Calculated properties

Calculations on Al3B4 (R-3m, no. 166) with DFT-LDA yield a formation energy per atom of -0.04 eV per atom.
With r²SCAN+U, we obtain for CuZnAsO4 (R3, no. 146) a cell volume per atom of 13.7 A^3/atom.
Calculations on Si4B30As4P (P-1, no. 2) with HSE yield a calculated E_gap of 3.25 eV.
Calculations on Bi12TiO20 (I23, no. 197) (carriers: electrons) with HSE yield a min[E_CB2(k) − E_CB1(k)] for k near the CBM (HSE06, up to 5 eV) of 0.00 eV.
With r²SCAN+rVV10, we obtain for the (010) SrAs2 surface (P21/c, no. 14) an E_surf of 0.63 J m-2.
Calculations on ZnBeTe2 (P-4m2, no. 115) (temperature: 300, mass of: Zn, mass: 9.0) with Boltzmann equation in r²SCAN+rVV10, with Zn's mass set to 9 yield a κl,avg (300 K, BTE, r2SCAN, mass of one element modified) of 36.91 W/m·K, a lattice thermal conductivity along the most conductive direction at 300 K (BTE, r2SCAN, atomic mass of one element changed) of 38.33 W/m·K, a lowest directional κL at 300 K (r2SCAN, phonon BTE, mass of one element altered) of 34.06 W/m·K, a κ_lat anisotropy ratio (max/min) at 300 K from the r2SCAN phonon BTE with mass substitution on a single element of 1.13, a direction-averaged κL at 300 K without isotope scattering (r2SCAN phonon BTE, modified atomic mass for one element) of 45.08 W/m·K and a mean fractional linewidth ⟨Γ/ω⟩ at T = 300 K from the phonon BTE (r2SCAN, one element assigned a different mass) of 0.58 %.
Calculations on MgIr8Al7 (Pm-3m, no. 221) (spin-orbit: if heavy) with the bands' velocities (r²SCAN, with PBEsol's spin-orbit correction) yield a ħω_p (r²SCAN) of 4.44 eV.
Calculations on Cu3O4 (P4/m) with harmonic phonons (r²SCAN+U, with PBEsol+U's Born charges) yield a lowest ω_opt(Γ) (r2SCAN+U, < 0 if imaginary) of 37 1/cm, a r2SCAN+U wavenumber of the highest optical mode at Γ excluding the non-analytical term of 679 1/cm, a wavenumber of the softest cell-doubling mode from r²SCAN+U (negative when imaginary) of 16 1/cm, a largest imaginary phonon frequency (r2SCAN+U, reported as negative, 0 if none) of 0 1/cm, a highest lattice vibrational frequency from r2SCAN with a Hubbard U correction of 687 1/cm and a mean phonon wavenumber at the r²SCAN+U level of 382 1/cm.
With HSE, we obtain for monoclinic ZnWO4 a calculated minimum vertical gap between the valence and conduction bands of 4.44 eV and a calculated fundamental gap including spin–orbit effects of 4.41 eV.
Calculations on LiGa3As2Se2 (P-4m2) with evGW0 from r²SCAN yield an evGW0 direct band gap of 2.13 eV.
Calculations on zincblende MnTe with r²SCAN+rVV10 yield a cell volume per atom of 30.9 A^3/atom. In the lab, MnTe (P63/mmc) shows a volume of 25.08 Å³/atom (diffraction).
Calculations on ordered Ge0.5Si0.5As (Cm, no. 8) with r²SCAN+rVV10 yield a formation energy per atom of -0.08 eV per atom.